DFT results

According to DFT (r2SCAN), HfFe$_4$P$_2$ in P4$_2$/mnm, #136 has a Hf local moment of -0.12 Bohr magnetons and a Fe local moment of 2.42 Bohr magnetons.
At the DFT (r2SCAN) level, Hf$_2$Cr$_3$Co in C2/m, #12 shows a Hf local moment of -0.18 Bohr magnetons and a Co local moment of 1.11 Bohr magnetons.
At the DFT (r2SCAN) level, MnCu$_5$Al$_6$ in Immm, #71 shows a Mn local moment of 2.41 Bohr magnetons.
According to r²SCAN+U, RbNp$_2$Cl$_8$ in P-1, #2 has a Np local moment of 3.33 Bohr magnetons.
Measurements on MnO2 (P42/mnm) find an ordered moment of 2.34 μB (for Mn). At the r²SCAN+U+rVV10 level, MnO$_2$ (manganese(IV) oxide) in P6$_3$mc, #186 shows a Mn local moment of 2.70 Bohr magnetons.
At the DFT (r2SCAN) level, TlCuScF6 in C2 shows a Cu local moment of 0.77 Bohr magnetons.
At the DFT (r2SCAN) level, Ca4NiGa in C2/c shows a Ni local moment of 0.21 Bohr magnetons.
According to DFT (r2SCAN), MnRhSn in P6$_3$/mmc, #194 has a Mn local moment of 4.03 Bohr magnetons, a Rh local moment of 0.17 Bohr magnetons and a Sn local moment of -0.06 Bohr magnetons.
At the DFT (r2SCAN) level, SrCa$_3$Cu in Pm-3m, #221 shows a Sr local moment of 0.10 Bohr magnetons and a Cu local moment of -0.03 Bohr magnetons.
According to r²SCAN+U, AlCrSnO$_6$ in P4$_2$nm, #102 has a Cr local moment of 1.20 Bohr magnetons.
At the r²SCAN+rVV10 level, FrReBr$_6$ in C2/c, #15 shows a Re local moment of 1.42 Bohr magnetons.
At the r²SCAN+rVV10 level, LiAgPuBr$_6$ in P-31c, #163 shows a Pu local moment of 4.07 Bohr magnetons and a Br local moment of -0.04 Bohr magnetons.